When trigonal HfMoSe₃Te in P3m1, trigonal (+1% biaxial strain in the (0001) plane) is calculated with rev-vdW-DF2, the a is 3.515 angstrom, the unit-cell parameter c is 13.35 angstrom, the mass density is 7.427 g/cm3, the mean nearest-neighbour distance is 2.652 angstrom, the shortest Hf–X distance (X in the first shell) is 2.621 angstrom and the maximum distance from Hf to its first-shell neighbors is 2.901 angstrom.
When tetragonal K₃MgMn₂F₉ in P4/mmm, tetragonal is calculated with PBE+U, the a is 4.201 angstrom and the unit-cell parameter c is 12.57 angstrom.
When tetragonal Pd₇Ni₂Cu₁₉ in P4/mmm, tetragonal is calculated with DFT (PBE), the a is 3.711 angstrom and the unit-cell parameter c is 26.05 angstrom.
We ran r2SCAN meta-GGA on NaLaHf2O6 in Fm-3m and found that its a is 8.151 angstrom, its mass density is 7.541 g/cm3 and its mean nearest-neighbour distance is 2.207 angstrom.
When Rh5B4 in P63/mmc (+1% uniaxial strain along [11-20]) is calculated with DFT (PBEsol), the a is 3.319 angstrom, the unit-cell parameter c is 19.95 angstrom, the mass density is 9.679 g/cm3, the mean nearest-neighbour distance is 2.114 angstrom, the shortest Rh–X distance (X in the first shell) is 2.066 angstrom and the maximum distance from Rh to its first-shell neighbors is 2.287 angstrom. In the lab, unstrained Rh5B4 (P63/mmc) shows a = 3.306, c = 20.394 Å (diffraction). In the lab, unstrained Rh5B4 (hexagonal, P63/mmc) shows a density of 9.6 g/cm³ (theoretical density).
When orthorhombic CdSeO₃ (cadmium selenite) in Pnma, orthorhombic is calculated with DFT (PBEsol), the a is 6.282 angstrom, the b-axis lattice constant is 8.086 angstrom, the unit-cell parameter c is 5.327 angstrom, the mass density is 5.876 g/cm3, the mean nearest-neighbour distance is 1.843 angstrom and the shortest Se–X distance (X in the first shell) is 1.727 angstrom. Measurements on CdSeO3 (Pnma) find a = 6.277, b = 8.085, c = 5.294 Å (298 K, diffraction, on the paper's own axes).
We ran DFT (PBEsol) on trigonal GaAlN₂ in P3m1, trigonal (P3m1 order with 50% unlike pairs) and found that its a is 3.148 angstrom, its unit-cell parameter c is 15.30 angstrom, its mass density is 4.733 g/cm3 and its mean nearest-neighbour distance is 1.909 angstrom.
We ran DFT (PBEsol) on rutile-type chromium dioxide (-2.4% biaxial strain in the (110) plane) and found that its a is 4.371 angstrom, its unit-cell parameter c is 2.825 angstrom, its mass density is 5.171 g/cm3, its mean nearest-neighbour distance is 1.855 angstrom, its shortest Cr–X distance (X in the first shell) is 1.835 angstrom and its maximum distance from Cr to its first-shell neighbors is 1.896 angstrom. When unstrained CrO2 (P42/mnm) is measured, a = 4.419, c = 2.912 Å (quoted from Porta et al.) and the density is 4.9 g/cm³.
We ran DFT (PBEsol) on rhombohedral InGaZnO₄ (IGZO) in R3m, rhombohedral (-1.2% biaxial strain in the (0001) plane) and found that its a is 3.278 angstrom, its unit-cell parameter c is 26.10 angstrom, its mass density is 6.440 g/cm3, its mean nearest-neighbour distance is 1.980 angstrom, its shortest O–X distance (X in the first shell) is 1.892 angstrom and its maximum distance from O to its first-shell neighbors is 2.184 angstrom. As measured, InGaZnO4 (amorphous) has a density of 5.9 g/cm³ (film, X-ray reflectivity).
We ran DFT (PBE) on orthorhombic Ag₅CuSn₂ in Pmm2, orthorhombic and found that its a is 4.791 angstrom, its b-axis lattice constant is 5.927 angstrom, its unit-cell parameter c is 5.264 angstrom, its mass density is 9.336 g/cm3 and its mean nearest-neighbour distance is 2.920 angstrom.
We ran PBE+D3(BJ) on trigonal ZrSSe in P3m1, trigonal and found that its a is 3.685 angstrom, its unit-cell parameter c is 5.886 angstrom, its mass density is 4.851 g/cm3 and its mean nearest-neighbour distance is 2.598 angstrom.
We ran DFT (PBEsol) on orthorhombic HfSnGe₂O₈ in Cmm2, orthorhombic (+2.4% biaxial strain in the (010) plane) and found that its a is 6.655 angstrom, its b-axis lattice constant is 6.492 angstrom, its unit-cell parameter c is 6.271 angstrom, its mass density is 6.993 g/cm3, its mean nearest-neighbour distance is 1.958 angstrom and its shortest O–X distance (X in the first shell) is 1.915 angstrom.
We ran DFT (PBEsol) on M'-yttrium tantalate in P2/c, monoclinic (+1.2% biaxial strain in the (010) plane) and found that its a is 5.166 angstrom, its b-axis lattice constant is 5.360 angstrom, its unit-cell parameter c is 5.350 angstrom, its mass density is 7.536 g/cm3, its mean nearest-neighbour distance is 1.987 angstrom and its shortest Ta–X distance (X in the first shell) is 1.879 angstrom. Experiment gives YTaO4 (M' monoclinic, P2/c) a density of 7.55 g/cm³ (lightly doped phosphor). Experiment gives YTaO4 (P2/c) a = 5.108 Å (powder XRD, on the paper's own axes).
We ran DFT (PBEsol) on rhombohedral InGa₄As₂Sb₃ in R3m, rhombohedral (+2% biaxial strain in the (0001) plane) and found that its a is 4.345 angstrom, its unit-cell parameter c is 51.65 angstrom, its mass density is 5.363 g/cm3, its mean nearest-neighbour distance is 2.568 angstrom, its shortest In–X distance (X in the first shell) is 2.653 angstrom and its maximum distance from In to its first-shell neighbors is 2.825 angstrom.
We ran r2SCAN meta-GGA on tetragonal Sn₃Si₇ in I4̄m2, tetragonal (-0.75% uniaxial strain along [001]) and found that its a is 4.066 angstrom, its unit-cell parameter c is 28.93 angstrom, its mass density is 3.839 g/cm3, its mean nearest-neighbour distance is 2.467 angstrom, its shortest Si–X distance (X in the first shell) is 2.401 angstrom and its maximum distance from Si to its first-shell neighbors is 2.557 angstrom.
We ran DFT (PBEsol) on trigonal InGa₃N₃As in P3m1, trigonal (-1.2% uniaxial strain along [0001]) and found that its a is 3.451 angstrom, its unit-cell parameter c is 11.48 angstrom, its mass density is 6.181 g/cm3, its mean nearest-neighbour distance is 2.034 angstrom, its shortest As–X distance (X in the first shell) is 2.325 angstrom and its maximum distance from As to its first-shell neighbors is 2.461 angstrom.
When GeSc2Se2Te2 in Imm2 is calculated with DFT (PBE), the a is 5.659 angstrom, the b-axis lattice constant is 5.809 angstrom, the unit-cell parameter c is 11.38 angstrom, the mass density is 5.110 g/cm3, the mean nearest-neighbour distance is 2.719 angstrom and the shortest Te–X distance (X in the first shell) is 2.850 angstrom.
We ran PBE+D3(BJ) on rhombohedral NbMoS₄ in R3m, rhombohedral (+1.6% uniaxial strain along [1-100]) and found that its a is 3.262 angstrom, its unit-cell parameter c is 35.15 angstrom, its mass density is 4.926 g/cm3, its mean nearest-neighbour distance is 2.431 angstrom, its shortest S–X distance (X in the first shell) is 2.412 angstrom and its maximum distance from S to its first-shell neighbors is 2.462 angstrom.
When monoclinic WMoSe₂Te₂ in Pm, monoclinic (+1% uniaxial strain along [100]) is calculated with rev-vdW-DF2, the a is 6.139 angstrom, the b-axis lattice constant is 3.392 angstrom, the unit-cell parameter c is 13.55 angstrom, the mass density is 8.161 g/cm3, the mean nearest-neighbour distance is 2.645 angstrom and the shortest Se–X distance (X in the first shell) is 2.537 angstrom.
When cubic Sn (tin) in Pm3̄m, cubic (at 4 GPa) is calculated with DFT (PBEsol), the a is 2.965 angstrom, the mass density is 7.564 g/cm3, the mean nearest-neighbour distance is 2.965 angstrom, the shortest Sn–X distance (X in the first shell) is 2.965 angstrom, the maximum distance from Sn to its first-shell neighbors is 2.965 angstrom and the volume change is -5.989 %. Experiment gives Sn (body-centred tetragonal, I41/amd) at ambient pressure a density of 7.28 g/cm³.
When orthorhombic Ag₂HfMoF₁₂ in Cmmm, orthorhombic (at 3 GPa) is calculated with rev-vdW-DF2, the a is 7.107 angstrom, the b-axis lattice constant is 6.876 angstrom, the unit-cell parameter c is 9.137 angstrom, the mass density is 5.342 g/cm3, the mean nearest-neighbour distance is 1.964 angstrom and the shortest Ag–X distance (X in the first shell) is 2.239 angstrom.
We ran DFT (PBEsol) on rhombohedral Ga₃Al₂As₄Sb in R3m, rhombohedral (-0.8% biaxial strain in the (0001) plane) and found that its a is 4.045 angstrom, its unit-cell parameter c is 50.23 angstrom, its mass density is 4.789 g/cm3, its mean nearest-neighbour distance is 2.470 angstrom, its shortest Ga–X distance (X in the first shell) is 2.454 angstrom and its maximum distance from Ga to its first-shell neighbors is 2.635 angstrom.
We ran rev-vdW-DF2 on monoclinic H₂MnO₂ in C2/m, monoclinic (+2% uniaxial strain along [100]) and found that its a is 5.836 angstrom, its b-axis lattice constant is 3.294 angstrom, its unit-cell parameter c is 4.602 angstrom, its mass density is 3.339 g/cm3, its mean nearest-neighbour distance is 1.222 angstrom and its shortest H–X distance (X in the first shell) is 0.980 angstrom. Experimentally, unstrained H2MnO2 (pyrochroite, P-3m1) has a density of 3.258 g/cm³ (291 K, specific gravity).
When SnSi5Ge6 in Pmm2 (-0.75% uniaxial strain along [010]) is calculated with DFT (PBEsol), the a is 3.990 angstrom, the b-axis lattice constant is 11.91 angstrom, the unit-cell parameter c is 5.648 angstrom, the mass density is 4.300 g/cm3, the mean nearest-neighbour distance is 2.415 angstrom and the shortest Ge–X distance (X in the first shell) is 2.387 angstrom.
We ran DFT (PBEsol) on tetragonal SrAl₄ in I4/mmm, tetragonal and found that its a is 4.410 angstrom, its unit-cell parameter c is 11.19 angstrom, its mass density is 2.984 g/cm3 and its mean nearest-neighbour distance is 2.779 angstrom. As measured, it has a = 4.463 Å (BaAl4 type) and a density of 2.948 g/cm³ (X-ray density).
When orthorhombic RuIr₃O₈ in Cmmm, orthorhombic is calculated with DFT (PBE), the a is 6.413 angstrom, the b-axis lattice constant is 6.414 angstrom, the unit-cell parameter c is 6.348 angstrom, the mass density is 10.25 g/cm3 and the mean nearest-neighbour distance is 1.975 angstrom.
When tetragonal ScInN₂ in P4/nmm, tetragonal is calculated with DFT (PBE), the a is 3.264 angstrom, the unit-cell parameter c is 9.244 angstrom, the mass density is 6.333 g/cm3 and the mean nearest-neighbour distance is 2.252 angstrom.
When IrCuAl6 in P-6m2 is calculated with DFT (PBE), the a is 4.340 angstrom, the unit-cell parameter c is 7.665 angstrom, the mass density is 5.545 g/cm3, the mean nearest-neighbour distance is 2.507 angstrom, the shortest Ir–X distance (X in the first shell) is 2.506 angstrom and the maximum distance from Ir to its first-shell neighbors is 2.839 angstrom.
We ran DFT (PBEsol) on kyanite (Al₂SiO₅) and found that its a is 5.586 angstrom, its b-axis lattice constant is 7.141 angstrom, its unit-cell parameter c is 7.872 angstrom, its mass density is 3.640 g/cm3, its mean nearest-neighbour distance is 1.724 angstrom and its shortest interatomic distance involving Al is 1.825 angstrom. Experimentally, it has a = 7.12, b = 7.848, c = 5.574 Å (single crystal, single-crystal X-ray diffraction, on the paper's own axes) and a density of 3.674 g/cm³ (kyanite, 298 K).
We ran r2SCAN meta-GGA on tetragonal CuInGeSe₄ in I4̄, tetragonal and found that its a is 5.803 angstrom, its unit-cell parameter c is 10.70 angstrom, its mass density is 5.224 g/cm3, its mean nearest-neighbour distance is 2.423 angstrom, its shortest Se–X distance (X in the first shell) is 2.386 angstrom and its maximum distance from Se to its first-shell neighbors is 2.615 angstrom.
We ran DFT (PBEsol) on BaPbZr2O6 in Pmm2 (+1% uniaxial strain along [001]) and found that its a is 4.142 angstrom, its b-axis lattice constant is 5.863 angstrom, its unit-cell parameter c is 5.990 angstrom, its mass density is 7.111 g/cm3, its mean nearest-neighbour distance is 2.162 angstrom and its shortest Zr–X distance (X in the first shell) is 2.003 angstrom.
When trigonal AlNO₄ in P3₂21, trigonal is calculated with DFT (PBE), the a is 4.490 angstrom, the unit-cell parameter c is 10.56 angstrom, the mass density is 2.836 g/cm3 and the mean nearest-neighbour distance is 1.449 angstrom.